Calculated properties

Compound & Space group & System & Method & Remark & Result & experimental value \\
\hline
gamma-CuI & - & ε_biax = -1.5% in the (111) plane & DFT-LDA & - & hole mass (harmonic mean over directions) 0.368 m_e & unstrained CuI (F-43m): hole mass 1.4 m_e (from emission band temperature shift, exciton-electron collision emission) \\
Nb₆TaN₇ & R3̄ & - & PET-OMat-S (machine-learned potential) & without LO-TO splitting & highest zone-center phonon frequency 594 cm⁻¹ & - \\
CPH₆F & - & atomically thin sheet & GLLB-SC & - & calculated smallest direct gap 9.379 eV & - \\
AgInSn2 & P-6m2 & -3% uniaxial strain along [11-20] & DFT (r2SCAN) & - & volume 26.0 Å³ per atom & - \\
ZrSiC₂ & P6₃mc & -0.75% uniaxial strain parallel to [0001] & DFT (r2SCAN) & - & lattice constant a 3.313 Å; lattice constant c 11.17 Å; density 4.484 g/cm³; mean distance to the nearest neighbour 1.969 Å; shortest distance from C to its first shell of neighbours 1.884 Å; longest distance from C to its first shell of neighbours 2.116 Å & - \\
Rb₂Te & Fm3̄m & at the lattice parameters of K₂Te & PET-OMat-S (machine-learned potential) & - & bulk modulus 20 GPa & - \\
TiZrPbSnO₆ & Imm2 & ε_biax = +1.2% in the (001) plane & DFT (r2SCAN) & - & volume 13.7 Å³ per atom & - \\
Mo₂SbS₂ & P2₁/m & -1% uniaxial strain parallel to [001] & DFT (PBE) & - & lattice constant a 6.610 Å; lattice constant b 3.205 Å; lattice constant c 9.428 Å; density 6.527 g/cm³; mean distance to the nearest neighbour 2.466 Å; shortest distance from Mo to its first shell of neighbours 2.360 Å & Mo2SbS2 (P21/m): a = 6.509, b = 3.182, c = 9.355 Å (powder X-ray diffraction, on the paper's own axes) \\
TiSnPb₂O₆ & P4mm & ε_biax = -1% in the (001) plane & DFT (r2SCAN) & - & energy relative to the unstrained cell 2.015 meV/atom; mean in-plane stress, positive in tension -2.287 GPa & - \\
Ga₂Mo & P6₃/mmc & - & PET-MAD-S 1.6 (machine-learned potential) & - & bulk modulus 137 GPa & - \\
TiVC & P3m1 & - & MACE-MPA-0 (machine-learned potential) & without LO-TO splitting & highest zone-center phonon frequency 561 cm⁻¹ & - \\
Ti₂P₃I₃ & Pm & - & PBE+D3(BJ) & - & volume 24.0 Å³ per atom & - \\